DFT results

Q: What does r2SCAN meta-GGA give for cubic Cd2PdIn (space group F-43m, #216)?
A: The density of states N(E) averaged over approximately E_F ± 0.2 eV is 0.230 states/eV per atom and the Fermi velocity averaged over the Fermi surface is 13.06 10⁵ m/s.

Task: estimate the GGA-PBEsol result for LaAg2 (space group Imma) (+2% biaxial strain in the (010) plane).
Answer: density of states N(E) averaged over approximately E_F ± 0.2 eV 0.875 states/eV per atom, E_strained − E_unstrained 5.812 meV atom⁻¹ and ⟨σ_∥⟩ (tension positive) 2.075 GPa

In the lab, SiO2 (P42/mnm) shows a = 4.18, c = 2.66 Å (stishovite, 298 K) and a density of 4.3 g/cm³ (stishovite, approximate).
Q: What does GGA-PBE give for stishovite (silica) (space group P42/mnm, #136)?
A: The cell parameter a is 4.229 Å, the c-axis lattice parameter is 2.689 Å, the volumetric mass density is 4.147 g/cm^3 and the mean nearest-neighbour distance is 1.773 Å.

Q: What does SevenNet-0 (machine-learned potential) give for orthorhombic Sn2InNbO6 (space group Amm2, #38)?
A: The formation enthalpy is -1.78 eV atom⁻¹.

Q: What does PBE+U give for hexagonal Gd5Ga3B (space group P63/mcm, #193)?
A: The average volume per atom is 24.5 Å³/atom.

Q: What does PET-OMAD-S (machine-learned potential) give for monoclinic InAl2AsP2 (space group Cm, #8) (remark: without LO-TO splitting)?
A: The highest-frequency Γ mode without LO–TO splitting is 431 cm^-1.

Q: What does PW91 give for rhombohedral PdIr (space group R-3m, #166) ((0001) in-plane biaxial strain of +2.4%, no out-of-plane cell relaxation)?
A: The density of states N(E) averaged over approximately E_F ± 0.2 eV is 1.237 states/eV per atom and the Fermi velocity averaged over the Fermi surface is 3.982 10⁵ m/s.

Q: What does MACE-MPA-0 (machine-learned potential) give for tetragonal Al3Ta2N3O4 (space group I-4m2, #119)?
A: The formation enthalpy is -1.51 eV atom⁻¹.

Q: What does GGA-PBEsol give for tetragonal HfVTi2O8 (space group P422, #89)?
A: The highest spin magnetic moment among all atomic sites is 1.032 μB.

Task: estimate the GGA-PBE result for titanium dioxide(B).
Answer: structural energy difference relative to the Pnma form -14.59 meV atom⁻¹

Q: What does GGA-PBE give for orthorhombic NaGe2N3 (space group Cmc21, #36) (-1.5% axial strain in the [010] direction)?
A: The E_strained − E_unstrained is 1.720 meV atom⁻¹ and the applied uniaxial stress (σ > 0 for tension) is -2.929 GPa.

Task: estimate the GGA-PBEsol result for monoclinic Na3BN2 (space group P21/c, #14).
Answer: calculated E_g (direct) 1.827 eV

Q: What does r2SCAN meta-GGA give for tetragonal ordered BaZr0.5Ti0.5O3 (space group P4mm, #99) (remark: doubtful)?
A: The average volume per atom is 13.8 Å³/atom.

Task: estimate the GGA-PBEsol result for tetragonal VTiTaC3 (space group I4mm, #107) (-1.6% equibiaxial strain in (001)).
Answer: calculated VBM–CBM gap 0.00 eV

Task: estimate the RPBE result for hexagonal NaLiHg (space group P-6m2, #187) (lattice parameters set to NaAuHg values).
Answer: density of states N(E) averaged over approximately E_F ± 0.2 eV 0.492 states/eV per atom, Fermi velocity averaged over the Fermi surface 7.355 10⁵ m/s, isotropic shear modulus μ (Hill approximation) 9.01 GPa, Young's modulus E in the Hill approximation 23.76 GPa, elastic modulus C11 46.20 GPa and elastic modulus C12 20.69 GPa

Task: estimate the GGA-PBE result for tetragonal Cs2PbSnBr6 (space group P4/mmm, #123) (-1.2% equibiaxial strain in (110)).
Answer: out-of-plane strain normal to (110) 1.118 %

Task: estimate the PBE+D3(BJ) result for orthorhombic Sn3ZnO4 (space group Pmm2, #25) (-2.25% equibiaxial strain in (001)).
Answer: largest O–ligand distance in the first coordination shell 2.227 Å and out-of-plane strain normal to (001) 0.692 %

Q: What does PET-OMAD-S (machine-learned potential) give for tetragonal Ba2CaWO6 (barium calcium tungstate) (space group I4/m, #87) (-1.5% equibiaxial strain in (110))?
A: The E_strained − E_unstrained is 5.466 meV atom⁻¹ and the ⟨σ_∥⟩ (tension positive) is -4.130 GPa.

Task: estimate the GGA-PBEsol result for monoclinic ordered Ta0.5Nb0.5Si0.75Ge0.25 (space group Pm, #6) (+0.75% equibiaxial strain in (001)).
Answer: average volume per atom 16.0 Å³/atom

Task: estimate the r2SCAN+rVV10 result for HfZrSi2O8 (space group Pmmm).
Answer: calculated VBM–CBM gap 2.43 eV

Measurements on OsSb2 (Pnnm) find a formation enthalpy of -22.2 kJ/mol (powder, high-temperature direct synthesis calorimetry).
Q: What does GGA-PBE give for marcasite-type osmium diantimonide?
A: The formation enthalpy is -0.01 eV atom⁻¹.

Experimentally, MnBi (P63/mmc) has a = 4.26, c = 6.08 Å (NiAs type) and a density of 8.8 g/cm³ (hexagonal).
Task: estimate the GGA-PBEsol result for MnBi (space group P63/mmc).
Answer: cell parameter a 4.212 Å, c-axis lattice parameter 5.633 Å, volumetric mass density 10.13 g/cm^3, mean nearest-neighbour distance 2.810 Å, shortest Mn–neighbor distance in the first coordination shell 2.810 Å and largest Mn–ligand distance in the first coordination shell 2.816 Å

Experimentally, unstrained ZrSiO4 (body-centred tetragonal, I41/amd) has a band gap of 6.5 eV (approximate).
Task: estimate the GGA-PBE result for zircon (ZrSiO4) (+3% equibiaxial strain in (100)).
Answer: calculated VBM–CBM gap 4.37 eV

Q: What does GGA-PBE give for trigonal VSi3C4 (space group P3m1, #156)?
A: The average volume per atom is 10.9 Å³/atom.

Q: What does r2SCAN meta-GGA give for As3N5 (space group Imm2)?
A: The orientationally averaged effective hole mass (harmonic average) is 1.388 m_0.

Q: What does GGA-PBEsol give for orthorhombic ordered HfSn0.5Ge0.5O4 (space group Cmmm, #65)?
A: The K_0 is 217 GPa.

Task: estimate the WC result for orthorhombic Cu6GaSn (space group Pmm2, #25) (+1.6% equibiaxial strain in (001)) (remark: doubtful: the k-mesh, or the interpolation on it, may be too coarse).
Answer: density of states N(E) averaged over approximately E_F ± 0.2 eV 0.300 states/eV per atom

Task: estimate the GGA-PBE result for rhombohedral ordered Na0.5Li0.5Ta0.5Nb0.5O3 (space group R3, #146).
Answer: average volume per atom 11.7 Å³/atom

Q: What does DFT-LDA give for tetragonal RuIr2Si6 (space group I4/mmm, #139) (lattice parameters set to RuCo2Si6 values)?
A: The calculated VBM–CBM gap is 0.00 eV.

Q: What does MACE-MPA-0 (machine-learned potential) give for hexagonal Ga3V3N8 (space group P-6, #174) (+1.5% axial strain in the [0001] direction)?
A: The average volume per atom is 13.4 Å³/atom.

Q: What does GGA-PBEsol give for orthorhombic BaCaAsI (space group Pmm2, #25)?
A: The formation enthalpy is -1.17 eV atom⁻¹.

Q: What does PET-OMat-S (machine-learned potential) give for hexagonal Au4InGe (space group P-6m2, #187)?
A: The formation enthalpy is -0.01 eV atom⁻¹.